Computed values

Calculations on Sr2NiFeO6 in P4/mmm with r²SCAN yield a maximum local moment m_max of 2.88 Bohr magnetons, a μ0M of 0.43 T, an absolute value of the spin polarization at EF of 8 % and a magnetic energy difference ΔE = E_other − EFM (lowest-energy other order) of 52 meV per magnetic atom. In the lab, SrFe0.5Ni0.5O3 (alloy, Pm-3m) shows a saturation moment per atom of 0.36 μB (5 K, SQUID magnetometry). With r²SCAN, we obtain for KCr3O8 in P-3m1 a maximum local moment m_max of 2.19 Bohr magnetons, a μ0M of 0.00 T and a magnetic energy difference ΔE = E_other − EFM (lowest-energy other order) of -19 meV per magnetic atom. With r²SCAN, we obtain for TlNi2S2 in I4/mmm a maximum local moment m_max of 0.53 Bohr magnetons, a μ0M of 0.00 T, an absolute value of the spin polarization at EF of 0.0 % and a magnetic energy difference ΔE = E_other − EFM (lowest-energy other order) of -8 meV per magnetic atom. With r2SCAN+U, we obtain for VWCl5 in Cm a maximum local moment m_max of 2.44 Bohr magnetons, a μ0M of 0.00 T and a magnetic energy difference ΔE = E_other − EFM (lowest-energy other order) of -34 meV per magnetic atom. Calculations on Cs3NiGeO5 in P-1 with r2SCAN+U (remark: the magnetic order is undecided) yield a maximum local moment m_max of 0.83 Bohr magnetons, a μ0M of 0.05 T and a magnetic energy difference ΔE = E_other − EFM (lowest-energy other order) of 0.0 meV per magnetic atom. With r²SCAN, we obtain for BiMn3Te2 in R-3m a maximum local moment m_max of 4.32 Bohr magnetons, a μ0M of 0.33 T, an absolute value of the spin polarization at EF of 69 % and a magnetic energy difference ΔE = E_other − EFM (lowest-energy other order) of -79 meV per magnetic atom. Calculations on LiMnF3 in R32 with r²SCAN yield a maximum local moment m_max of 4.17 Bohr magnetons, a μ0M of 0.00 T and a magnetic energy difference ΔE = E_other − EFM (lowest-energy other order) of -24 meV per magnetic atom. With r2SCAN+rVV10, we obtain for CsCoFeO4 in I-4 a maximum local moment m_max of 3.19 Bohr magnetons, a μ0M of 0.00 T and a magnetic energy difference ΔE = E_other − EFM (lowest-energy other order) of -691 meV per magnetic atom. Calculations on Li2FeO3 in Cmc21 with r2SCAN+U yield a maximum local moment m_max of 3.05 Bohr magnetons, a μ0M of 0.00 T and a magnetic energy difference ΔE = E_other − EFM (lowest-energy other order) of -31 meV per magnetic atom. With r²SCAN, we obtain for MnFe2Se4 in I-4 a maximum local moment m_max of 4.24 Bohr magnetons, a μ0M of 0.34 T and a magnetic energy difference ΔE = E_other − EFM (lowest-energy other order) of -390.6 meV per magnetic atom. Calculations on Gd6PdZn3 in Immm with r²SCAN yield a maximum local moment m_max of 7.58 Bohr magnetons, a μ0M of 2.24 T, an absolute value of the spin polarization at EF of 17 % and a magnetic energy difference ΔE = E_other − EFM (lowest-energy other order) of 18 meV per magnetic atom. Calculations on La2CoCrO6 in P21/c with r2SCAN+U yield a maximum local moment m_max of 2.39 Bohr magnetons, a μ0M of 0.30 T and a magnetic energy difference ΔE = E_other − EFM (lowest-energy other order) of 24 meV per magnetic atom. With r²SCAN, we obtain for LaRe4P12 in Im-3 a maximum local moment m_max of 0.69 Bohr magnetons, a μ0M of 0.19 T, an absolute value of the spin polarization at EF of 80 % and a magnetic energy difference ΔE = E_other − EFM (lowest-energy other order) of 48 meV per magnetic atom. Calculations on CuTiS2 in P3m1 with r²SCAN yield a maximum local moment m_max of 0.78 Bohr magnetons, a μ0M of 0.17 T, an absolute value of the spin polarization at EF of 100 % and a magnetic energy difference ΔE = E_other − EFM (lowest-energy other order) of 6.5 meV per magnetic atom. With r²SCAN, we obtain for NaAg2F6 in P1 a maximum local moment m_max of 0.29 Bohr magnetons, a μ0M of 0.04 T, an absolute value of the spin polarization at EF of 17 % and a magnetic energy difference ΔE = E_other − EFM (lowest-energy other order) of 12 meV per magnetic atom. With r²SCAN, we obtain for BaFeF5 in P21 a maximum local moment m_max of 3.97 Bohr magnetons, a μ0M of 0.00 T and a magnetic energy difference ΔE = E_other − EFM (lowest-energy other order) of -40 meV per magnetic atom.